Calculated properties

crystal	symmetry	method	result	measured
PbTe (lead monotelluride)	P6₃/mmc	HSE06 hybrid DFT	calculated least direct gap 1.52 eV; calculated band gap with spin-orbit coupling 0.40 eV; calculated least direct gap with spin-orbit coupling 0.40 eV	PbTe (rock salt, Fm-3m): band gap 0.19 eV (4 K, earlier experiment); PbTe (rocksalt, Fm-3m): smallest direct gap 0.32 eV (300 K)
BaGdCuO2(BO3)	P4bm	r²SCAN shifted to the HSE06 gap	onset of direct absorption at 1 per μm 3.74 eV; calculated onset above band gap 0.84 eV; onset of direct absorption at 10 per μm 3.74 eV; direct absorption at 589 nm 0.00 per μm; efficiency of an ideal solar cell 0.5 μm thick by direct absorption 0.3 %	-
CaAg₂Te₂	P3̄m1	r2SCAN meta-GGA	r2SCAN gap without the coupling 1.50 eV	-
MnPtI₆	P3̄1m	r²SCAN+U+rVV10	formation energy -0.39 eV per atom	-
LaMnFeGe₂	I4̄m2	r2SCAN meta-GGA	formation energy -0.53 eV per atom	-
Ca₂Au₄Zn₅	Fmmm	r2SCAN meta-GGA	permittivity at 633 nm (ε1) -8.2; permittivity at 633 nm (ε2) 14	-
RbCuCl₃ (rubidium copper trichloride)	C2/c	r2SCAN meta-GGA	elastic constant (C11) 30.3 GPa; elastic constant (C12) 10.4 GPa; elastic constant (C13) 7.5 GPa; elastic constant (C22) 32.3 GPa; elastic constant (C23) 6.9 GPa; elastic constant (C33) 32.0 GPa	-
Ni₂RhCu	Cm	r2SCAN meta-GGA	states at the Fermi level per eV per atom of its element (Ni 3d) 0.78; states at the Fermi level per eV per atom of its element (Rh 4d) 0.94; states at the Fermi level per eV per atom of its element (Cu 3d) 0.18	-
BaSrPdAu	Amm2	r2SCAN meta-GGA	nearest neighbours (Pd–Au) 2.91 Å; nearest neighbours (Sr–Au) 3.26 Å; nearest neighbours (Ba–Pd) 3.33 Å	-
Sc₈BiSb₂	C2/m	r2SCAN meta-GGA	largest spin moment within a sphere 0.41 μB	-
Fe (elemental iron)	Cmcm	r2SCAN meta-GGA	field gradient Vzz (Fe) -0.97 ×10²¹ V/m²; field gradient's asymmetry (Fe) 0.30	-
CeNi₄B	P6/mmm	r2SCAN meta-GGA	states at the Fermi level 0.78 per eV per atom	-
V₄Ru₄Rh₅	I4/m	r2SCAN meta-GGA	interband ε2 (3 eV) 29; interband ε2 (5 eV) 6.9	-
K₂TaCl₆ (potassium hexachlorotantalate(IV))	Fm3̄m	r²SCAN+rVV10	formation energy -1.95 eV per atom	formation enthalpy -1684 kJ/mol (powder, 298.15 K, National Bureau of Standards evaluation of thermochemical measurements)
Ba₂Ru₇O₁₈	P1̄	r2SCAN meta-GGA	bulk modulus 134 GPa	-
KZnInBr₄	P2₁/m	r²SCAN+rVV10 shifted to the HSE06 gap	refractive index at 589 nm (along b) 1.99; refractive index at 589 nm (nearly perpendicular to the bc plane) 2.01; refractive index at 589 nm (at 3° from c) 2.07	-